| Compound | Symmetry | System | Method | Remark | Result | measured |
|---|---|---|---|---|---|---|
| GaIn3Te2Se2 | P3m1 | - | PBE+D3(BJ) | - | formation energy -0.4 eV/atom | - |
| In6TeS2Se3 | - | sheet, +2.4% biaxial strain in its plane | DFT-PBE | - | calculated lowest direct band-gap energy E_dir 1.174 eV | - |
| Ni2OSe | R-3m | - | DFT-PBEsol | - | formation energy -0.3 eV/atom | - |
| NbSSe | P-6m2 | - | PBE+D3(BJ) | - | cell length a 3.358 angstrom; c-axis length 23.74 angstrom; density ρ 5.842 g cm⁻³; mean NN distance 2.527 angstrom; shortest Se nearest-neighbour distance 2.580 angstrom; longest Se bond length in the first coordination shell 2.581 angstrom | - |
| CdZn4MgS6 | C2 | - | MACE-MPA-0 (machine-learned potential) | - | atomic volume 22 Å^3/atom | - |
| RuZrCaSrO6 | Pmmm | - | DFT-r2SCAN | - | calculated energy gap 0.0 eV | - |
| CoHfGe2Si2 | R3m | - | PW91 | - | calculated energy gap 0.0 eV | - |
| Ba2TiPbO6 | Amm2 | +4.5% shear strain between [001] and [010] | DFT-PBEsol | - | calculated energy gap 0.6 eV | - |
| In4SiO8 | C2/m | - | SCAN | doubtful | hole effective mass (harmonic mean over directions) 6.899 m_e | - |
| ReMoS4 | P-6m2 | - | DFT-r2SCAN | - | density of states N(E) averaged over approximately E_F ± 0.2 eV 0.543 states/eV per atom | - |
| AgTi2 | I4/mmm | +2% (001) biaxial strain | EAM (force field) | - | atomic volume 18 Å^3/atom | - |
| tetragonal zirconium dihydride | - | - | DFT-PBE | - | atomic volume 9 Å^3/atom | volume = 9.09 Å³/atom (diffraction) |
| TaS2 | R-3m | -0.5% biaxial strain in the (0001) plane | PBE+D3(BJ) | - | atomic volume 19 Å^3/atom | unstrained TaS2 (Fmm2): volume = 35.06 Å³/atom (diffraction) |
| NbTa5N3 | Cm | -2% (001) biaxial strain | DFT-PBE | - | atomic volume 13 Å^3/atom | - |
| HT-clinoenstatite magnesium metasilicate | - | -1% (010) biaxial strain | PET-OMat-S (machine-learned potential) | - | atomic volume 10 Å^3/atom | unstrained MgSiO3 (Pbca): volume = 10.41 Å³/atom (diffraction) |
| AlInSb2 | Amm2 | +4.5% shear deformation between [100] and [010] | DFT-r2SCAN | - | calculated energy gap 0.0 eV | - |
| CuAu-ordered GaInP2 | P-4m2 | - | DFT-PBEsol | - | atomic volume 23 Å^3/atom | - |
| Sn2Pb2Au | Ccc2 | - | PBEsol+D3(BJ) | - | density of states N(E) averaged over approximately E_F ± 0.2 eV 0.516 states/eV per atom | - |
| Sc2GaAl2Sb5 | Imm2 | - | DFT-PBEsol | - | density ρ 4.381 g cm⁻³; mean NN distance 2.694 angstrom; cell length a 4.380 angstrom; b lattice parameter 23.04 angstrom; c-axis length 6.177 angstrom; ⟨d⟩ from the Sb site to its 4 NNs 2.733 angstrom | - |
| NbVC2 | P4/mmm | - | DFT-PBE | - | density of states N(E) averaged over approximately E_F ± 0.4 eV 0.525 states/eV per atom; E − E(R-3m ordering) 32.49 meV per atom | - |
| bcc iron | - | - | DFT-PBE | doubtful | G_H 85.07 GPa; aggregate Young's modulus Y (VRH) 222.2 GPa; elastic constant C11 279.4 GPa; elastic constant C12 146.2 GPa; elastic constant C44 100.2 GPa; Poisson's ratio (Hill) 0.306 | shear modulus = 81 GPa (industrial pure iron), Young's modulus = 210 GPa (99% Fe), C11 = 242 GPa (bcc, extrapolated to 0 K), C12 = 146 GPa (single crystal, derived from measured Young's and shear moduli), C44 = 116 GPa (bcc, 250 K), Poisson's ratio = 0.28 (welded) |
| AgCrS2 (silver chromium disulfide) | R-3m | same cell size and shape as AuCrS2 | DFT-PBE | doubtful | hole effective mass (harmonic mean over directions) 2.282 m_e | - |
| TaFeGe | P-62m | no spin | DFT-PBE | - | density of states N(E) averaged over approximately E_F ± 0.4 eV 0.780 states/eV per atom | - |
| FeNiP2Br2 | Pm | -1.2% biaxial strain in the (001) plane | PET-OMat-S (machine-learned potential) | doubtful: it relaxed to a cell whose proportions differ from the given one's by over 8% | strain-induced change in total energy 1.477 meV per atom; average in-plane normal stress (+ tensile, − compressive) -1.080 GPa | - |
| HfSnSe2Te2 | - | sheet | DFT-PBE | doubtful | vacuum work function 5.3 eV | - |
| AlGaO3 | I4/mcm | - | MACE-MPA-0 (machine-learned potential) | - | formation energy -2.1 eV/atom | - |
| HgSO4 | F-43m | at 4 GPa | TPSS | - | average electron effective mass 0.45 m_e | - |
| Sb2V2P3Cl3 | Pmm2 | - | DFT-r2SCAN | - | total magnetic moment per atom 0.4 μ_B/atom | - |
| delafossite CuInO2 | R-3m | -1% biaxial strain in the (0001) plane | AM05+U | - | calculated energy gap 0.5 eV | - |
| Pb3Sn2O7 | Cmcm | - | MACE-MPA-0 (machine-learned potential) | - | formation energy -1.5 eV/atom | - |
| GeSi3O8 | C2/m | -2.4% (001) biaxial strain | DFT-PBE | - | lowest optical phonon frequency at Γ (imaginary shown as negative) 215.4 cm-1 | - |
| MnMoP2 | P-3m1 | - | DFT (LDA) | - | calculated energy gap 0.0 eV | - |